DFT results

DFT (r2SCAN) run on In2BiSbO8 [Immm, No. 71] finished: volume = 13 Å³ per atom
DFT (PBEsol) run on KNa2P [Fm-3m] finished: volume = 23 Å³ per atom
DFT (PBEsol) run on RuCo2Ni2 [R-3m, No. 166], -0.8% (0001) biaxial strain (remark: without LO-TO splitting) finished: top optical phonon = 294 cm⁻¹
DFT (PBEsol) run on SnHg3ZnS5 [R3m] (remark: without LO-TO splitting) finished: top optical phonon = 309 cm⁻¹
r2SCAN+D3(BJ) run on LuSbI6 [C2, No. 5], under biaxial strain of +2% in the (001) plane, other dimensions fixed finished: calculated smallest direct gap = 2.785 eV
LDA (VWN) run on Ti2VSi2 [P4/mbm, No. 127], uniaxially strained by +1% along [110] finished: density of states within about 0.2 eV of the Fermi level = 0.570 states/eV per atom
DFT (r2SCAN) run on SnGe2 [P-3m1, No. 164] finished: density of states within about 0.2 eV of the Fermi level = 0.036 states/eV per atom
DFT (r2SCAN) run on ordered Ga0.25Al0.75N [P3m1, No. 156], pressure: 15 GPa finished: calculated band gap = 4.4 eV [experiment: Ga0.25Al0.75N (alloy, P63mc): band gap = 5.2 eV (film, doped, 295 K, photoluminescence)]
TASK run on CuCNTe [R3m] finished: calculated band gap = 1.9 eV
sX-LDA run on SrPb2Bi [P4/mmm, No. 123], under biaxial strain of +1.6% in the (110) plane, other dimensions fixed (remark: doubtful) finished: density of states within about 0.2 eV of the Fermi level = 0.520 states/eV per atom
DFT (r2SCAN) run on BeAg2GeTe3Se [P1] finished: hole mass (harmonic mean over directions) = 0.217 m_e
r2SCAN+D4 run on Ba2In2O5 [I-42m] finished: energy of formation = -2.3 eV per atom
hybrid DFT (HSE06) run on KHI2 [I4/mcm, No. 140] finished: volume = 36 Å³ per atom
rev-vdW-DF2 run on Pb3Zn2Se2Te3 [Cm, No. 8] finished: energy of formation = -0.4 eV per atom
DFT (PBEsol) run on Cu8SF6 [R-3, No. 148] finished: calculated band gap = 0.0 eV
DFT (r2SCAN) run on W4CuAgAl6 [C2/m, No. 12] finished: mean distance from the W site to its 12 nearest neighbours = 2.777 Å
DFT (PBEsol) run on Sr3Al2As4 [C2/c], +1.5% biaxial strain in the (100) plane (remark: doubtful) finished: mean electronic relative permittivity = 9.562, long-wavelength refractive index (mean over directions) = 3.092
DFT (LDA) run on LaAuSn [P63mc, No. 186], under biaxial strain of +2% in the (0001) plane, other dimensions fixed (remark: doubtful: the average over energy may be far from the value at the Fermi level itself, and can even change the other way) finished: density of states within about 0.2 eV of the Fermi level = 0.248 states/eV per atom
DFT (PBEsol) run on Ba2TiSnS6 [Fm-3m] (remark: without LO-TO splitting) finished: top optical phonon = 412 cm⁻¹
DD-RSH-CAM run on ordered In0.4Ga0.4Al0.2As0.4P0.6 [Cm, No. 8] finished: calculated band gap = 1.8 eV
HISS run on CrAu4 [C2/m], +4.5% biaxial strain in the (001) plane finished: density of states within about 0.4 eV of the Fermi level = 0.273 states/eV per atom, largest spin moment on one atom = 4.231 μB, energy relative to the unstrained cell = 26.91 meV/atom, mean in-plane stress, positive in tension = 4.287 GPa [experiment: unstrained CrAu4 (Au4X structure, I4/m): ordered moment = 3.2 μB (for Cr, literature magnetic measurement)]
rSCAN run on ordered AlP0.5As0.25Sb0.25 [Amm2, No. 38] finished: volume = 23 Å³ per atom
DFT (r2SCAN) run on Cs2Ag2Si3C [Pmm2, No. 25] (remark: doubtful) finished: hole mass (harmonic mean over directions) = 1.311 m_e
DFT (r2SCAN) run on CdSnO3 [P21/m], -2.25% uniaxial strain along [010] finished: static permittivity = 9